Calculated properties

the F–Si–Si–H surface dimer under +1% strain was studied in Quantum ESPRESSO (PBE, equivalent core), where its Si 2p shift of the right atom equals 0.13 eV. CaY2Pd (Cmcm) was studied in r2SCAN, where its net moment equals 0.33 μB/atom. Within r2SCAN+rVV10, RbAg$_{2}$AsS$_{4}$ (I222) is found to have a volume of 24.1 Å³/atom. Within r2SCAN+rVV10, Sc$_{2}$SiI$_{2}$ (R-3m) is found to have a density of 4.39 g/cm³, an energy above competing phases of 15 meV/atom and a cohesive energy of 4.37 eV/atom. ThAlSiN (P4/nmm) was studied in r2SCAN+rVV10, where its computed band gap equals 0.00 eV. Cs$_{4}$Zr$_{6}$SbTe$_{11}$ (Pm) was studied in r2SCAN, where its density equals 5.25 g/cm³, its energy above competing phases equals 37 meV/atom, its cohesive energy equals 4.07 eV/atom and its states at Fermi level equals 0.40 per eV per atom. Within r2SCAN, SrBiO2I (Cmcm) is found to have a volume of 23.3 Å³/atom. Experimentally, it has a volume of 22.80 Å³/atom (diffraction). Within r2SCAN+rVV10, the (101) surface of KHF2 (Pnnm) is found to have an ionization energy of 8.19 eV. Within r2SCAN, a (10-11)-oriented surface of hexagonal Ta$_{2}$N (P-31m) is found to have a surface energy of 2.94 J/m2. Within r2SCAN, Tb2ErNi2 (C2/m) is found to have a states at Fermi level of 0.778 per eV per atom. Eu$_{2}$BrClF$_{2}$ (P4mm) was studied in r2SCAN, where its computed band gap equals 1.14 eV. Within r2SCAN, NaCaSb3O9 (R-3) is found to have a density of 5.13 g/cm³, an energy above competing phases of 2 meV/atom and a cohesive energy of 4.56 eV/atom. Cl|Si4|H with 5.5×10¹² electrons per cm² was studied in r2SCAN, where its Stark shift of the gap equals 10 meV. Within our DFT code (LDA), hydrogen in iridium with 100 ppm of palladium at +0.4 GPa and 480°C (remark: positive pressure is hydrostatic tension) is found to have a migration barrier of 0.507 eV, a trap's binding energy of 0.193 eV, a log10 of the apparent D in m²/s of -10.02 and a log10 of the apparent Sieverts' constant in mol/(m³ Pa^½) of -4.75. A (10-10)-oriented surface of CaNi$_{3}$Zn$_{2}$ (P6/mmm) was studied in PET-MAD (on structures that it relaxed, not DFT), where its barrier to splitting gaseous NH3 by a learned potential, which relaxed the structures equals 0.00 eV and its barrier to splitting adsorbed NH3 by a learned potential, which relaxed the structures equals 0.44 eV. chalcopyrite LiAlTe$_{2}$ was studied in HSE06, where its computed band gap equals 3.09 eV.